Benchmark for C3H2F3N3S (P21/c)

Volume. Calculations give 11.98 Å³/atom with r2SCAN+rVV10. In the lab it is 12.71 Å³/atom (120 K, diffraction).